Calculated properties

Q: What does PET-MAD-S 1.6 (machine-learned potential) give for Ti2ZnN MAX phase (-1% equibiaxial strain in (0001))?
A: The average volume per atom is 12.7 Å^3/atom.

Task: estimate the PBEsol result for NbW2RuN4 in P3m1.
Answer: average volume per atom 10.1 Å^3/atom

Task: estimate the SevenNet-l3i5 (machine-learned potential) result for La2ZnGe in Fm-3m.
Answer: average volume per atom 26.3 Å^3/atom

Task: estimate the MACE-MPA-0 (machine-learned potential) result for Cd2Be5Te7 in R3m.
Answer: average volume per atom 26.4 Å^3/atom

Task: estimate the r2SCAN+D4 result for Sr2CuZnO4 in P4/mmm (-1% equibiaxial strain in (001)).
Answer: average volume per atom 15.5 Å^3/atom

Q: What does rVV10 give for TaVCSi in P-3m1?
A: The average volume per atom is 12.9 Å^3/atom.

Q: What does PBEsol give for In5P2As2Sb in Cm?
A: The average volume per atom is 28.2 Å^3/atom.

Task: estimate the PET-OMAD-S (machine-learned potential) result for In2SbSe in P4/mmm.
Answer: average volume per atom 25.8 Å^3/atom

Q: What does r2SCAN give for ScAlN2 in P4/mmm (+2.4% equibiaxial strain in (001))?
A: The average volume per atom is 10.4 Å^3/atom.

Q: What does HSE06 give for ZrW2MoSi8 in Pmmm?
A: The average volume per atom is 14.0 Å^3/atom.

Q: What does LDA give for Cu5SnSi in P4/mmm?
A: The average volume per atom is 13.3 Å^3/atom.

Task: estimate the HSE06+D3(BJ) result for LaIBr2 in Cmc2_1 (ε_[100] = +2%, uniaxial).
Answer: average volume per atom 32.8 Å^3/atom

Q: What does LDA give for Lu3TlC in Pm-3m?
A: The average volume per atom is 20.2 Å^3/atom.

Task: estimate the HSE06 result for Ca4BiSeSI in I-4m2.
Answer: average volume per atom 29.8 Å^3/atom

Task: estimate the r2SCAN+D3(BJ) result for C2N2 (ethanedinitrile) in Pbca (external pressure of 2 GPa).
Answer: average volume per atom 13.9 Å^3/atom

Q: What does r2SCAN+rVV10 give for V2PtSi2 in Immm?
A: The average volume per atom is 13.6 Å^3/atom.

Q: What does PBEsol+D3 give for Ga4P2AsSb in P3m1?
A: The average volume per atom is 22.7 Å^3/atom.

Task: estimate the PBEsol result for Cu3Zn in Pmm2.
Answer: average volume per atom 11.8 Å^3/atom

Q: What does HISS give for PbCd3Zn2Se6 in Cm?
A: The average volume per atom is 27.0 Å^3/atom.

Task: estimate the HSE12s result for InN (indium(III) nitride) in F-43m (-3% equibiaxial strain in (110)).
Answer: average volume per atom 14.8 Å^3/atom
In the lab, unstrained InN (P63mc) shows a volume of 15.39 Å³/atom (diffraction).

Task: estimate the r2SCAN result for Al2SSe2 in Imm2 (remark: doubtful: two programs disagree under PBEsol).
Answer: average volume per atom 24.3 Å^3/atom

Q: What does r2SCAN50 give for YAgOS in R-3m?
A: The average volume per atom is 17.2 Å^3/atom.

Task: estimate the optB88-vdW result for HfZrCN in I4_1md.
Answer: average volume per atom 12.4 Å^3/atom

Task: estimate the PET-OMat-S (machine-learned potential) result for LiScSn2O6 in R3 (ε_[0001] = +2.4%, uniaxial).
Answer: average volume per atom 12.1 Å^3/atom